Simulation summary

Q: What does HSE06 give for Hg2Zn3Se2Te3 in R3m?
A: The atomic volume is 29.1 Å3/atom.

Task: estimate the r2SCAN-L result for YRh2B2C in I4/mmm.
Answer: atomic volume 12.4 Å3/atom

Task: estimate the PBEsol result for Rb5KSOTe in P4mm.
Answer: atomic volume 43.7 Å3/atom

Task: estimate the HSE06 result for VW in P4/nmm.
Answer: atomic volume 14.4 Å3/atom

Task: estimate the r2SCAN result for WAs2 in C2/m (under biaxial strain of -0.5% in the (001) plane).
Answer: atomic volume 16.9 Å3/atom

Q: What does HSEsol give for Li2GaScO4 in I-4?
A: The atomic volume is 11.3 Å3/atom.

Task: estimate the PBEsol result for CaMgSi in P63mc.
Answer: atomic volume 22.2 Å3/atom
Measurements on CaMgSi (Pnma) find a volume of 22.93 Å³/atom (296 K, diffraction).

Q: What does HISS give for Ti3Mo2WB6 in C2?
A: The atomic volume is 10.0 Å3/atom.

Q: What does HSE06 give for Ni2CuAl in I4/mmm (under biaxial strain of -0.5% in the (001) plane)?
A: The atomic volume is 11.3 Å3/atom.

Task: estimate the vdW-DF-cx result for Ta5Mo2 in R-3m.
Answer: atomic volume 17.0 Å3/atom

Q: What does BEEF-vdW give for BaPtZn in Cmcm?
A: The atomic volume is 27.2 Å3/atom.

Q: What does r2SCAN+rVV10 give for PdSnS4 in C2/m?
A: The atomic volume is 20.6 Å3/atom.